L12 Pt3In (space group Pm-3m), (111) surface, 6.9 Å film; HSE06; DOS within ~0.2 eV of EF: 0.463 states/eV per atom
SrNi₄P₂ (space group No. 136), (001)-oriented surface, film thickness 7.0 Å; HSE06; calculated band gap: 0.0 eV
Sc₂NbB₆ (space group No. 191), C_{B} center, with 5.56% carbon; r2SCAN+rVV10; DOS within ~0.4 eV of EF: 0.141 states/eV per atom
YInSe₃ (space group No. 148), neutral Va_{In} center, 30-atom cell, chemical potentials of the pure elements; MACE-MPA-0 (machine-learned potential); E_f: 3.4 eV
Mg₅Pd₆Sn (space group No. 10); PBEsol (remark: without LO-TO splitting); maximum zone-center phonon frequency (no LO-TO splitting): 292 1/cm
Mg₃Cd₃Zn₂Se₈ (space group No. 81), neutral Va_{Se} center (next to 2 Cd, 1 Mg and 1 Zn), 32-atom supercell; r2SCAN; mean radial shift ⟨Δr⟩ of the defect's first neighbours (negative if inward): -0.189 angstrom; displacement d_max of the most displaced host atom: 0.811 angstrom
Y4PtAu3 (space group Pmm2), Cu substituting for Au (site 1 of 3), 1 in 12; r2SCAN; unit-cell parameter a: 3.763 angstrom; lattice parameter b: 4.604 angstrom; c: 10.74 angstrom; average nearest-neighbor distance at the 9-coordinate dopant site: 2.943 angstrom; ΔV_atom/V_atom: -0.550 %
NbRh₅In₄ (space group No. 123); PBEsol; DOS within ~0.2 eV of EF: 0.541 states/eV per atom; G_VRH: 69.05 GPa; E_Hill: 184.2 GPa; elastic tensor component C11: 265.2 GPa; elastic tensor component C12: 123.5 GPa; elastic tensor component C13: 162.3 GPa
AlGaN₂ (space group No. 156), (112̄0)-oriented surface, film thickness 7.9 Å; WC; ionization energy: 5.6 eV
Ba2ZnSe3 (space group Pnma), neutral Se vacancy (site 3 of 3), 48-atom cell; HSE06; mean radial shift ⟨Δr⟩ of the defect's first neighbours (negative if inward): -0.207 angstrom; displacement d_max of the most displaced host atom: 0.715 angstrom
Pt₃Pd₃Ge₂Si (space group No. 174), Ga_{Si} center, with 25% gallium; AM05; DOS within ~0.4 eV of EF: 0.260 states/eV per atom
HfZrS₄ (space group No. 15), ultrathin sheet, 1 layer thick; rVV10; calculated band gap: 1.2 eV
Ni₂Zr₂Ge₃ (space group No. 63); MACE-MPA-0 (machine-learned potential); V/N: 16 Å3/atom
As₂O₃ (space group No. 5), ultrathin sheet, 2L; rVV10; ionization energy: 6.1 eV
CaHI (space group P4/nmm); r2SCAN+D3(BJ); V/N: 23 Å3/atom; vs observed: volume = 24.70 Å³/atom (diffraction)
AgInSe₂ (space group No. 166); HSE06; DOS within ~0.4 eV of EF: 0.174 states/eV per atom
Zn3Al2O6 (space group R3m), neutral Al interstitial, 44-atom cell, from the pure elements; MACE-MPA-0 (machine-learned potential); E_f: 2.9 eV
LaRh₂Si₂N (space group No. 139), (100)-oriented surface, film thickness 4.0 Å; HSE12s; electron work function: 4.2 eV
Ga₇As₅Sb₂ (space group No. 1), neutral As_{Sb} center (site 2 of 2), 28-atom cell, chemical potentials of the pure elements; r2SCAN; E_f: -0.5 eV
Bi₄SeTe₅ (space group No. 12); SevenNet-0 (machine-learned potential) (remark: without LO-TO splitting); maximum zone-center phonon frequency (no LO-TO splitting): 125 1/cm
Mg₄Hg₄SeSTe₆ (space group No. 8); r2SCAN-L (remark: doubtful: it includes the strain energy of another functional's geometry); formation energy: -0.6 eV per atom
MoPt2 (space group Cmcm); r2SCAN+SOC; DOS within ~0.4 eV of EF: 0.564 states/eV per atom
Li2Cu2TeO6 (space group C2/m), Na substituting for Li, 1 in 8; MACE-MPA-0 (machine-learned potential); ΔE_sub: 0.5 eV
tantalum iridium silicide TaIrSi (space group Pnma), bismuth-on-iridium substitution, on 1 of 8 sublattice sites; HSE06; ΔE_sub: 7.5 eV
Ag₃Hg₂In₃Te₈ (space group No. 81); PBEsol; formation energy: -0.2 eV per atom
GeSi3C3Sn (space group P1), P substituting for C (site 6 of 6), 1 in 12; r2SCAN+SOC (remark: doubtful: it includes the strain energy of another functional's geometry); ΔE_sub: 0.1 eV
MgGa2Te4 (space group I-42m); HSE06; calculated band gap: 1.4 eV
Ta2PdS6 (space group C2/m), V substituting for Ta, 16.7% V; r2SCAN+SOC; DOS within ~0.4 eV of EF: 0.140 states/eV per atom
MnRhNiAl (space group No. 216); PBEsol (remark: without LO-TO splitting); maximum zone-center phonon frequency (no LO-TO splitting): 312 1/cm
B1 ScS, Li_{Sc} center, with 25% lithium; MS2; DOS within ~0.4 eV of EF: 0.263 states/eV per atom
MgCd₂Hg₂Te₅ (space group No. 44); HSE12s; calculated direct gap Eg,dir: 1.134 eV
Rh3GeBi2 (space group Cmc21); optB88-vdW (remark: doubtful: it includes the strain energy of another functional's geometry); formation energy: -0.2 eV per atom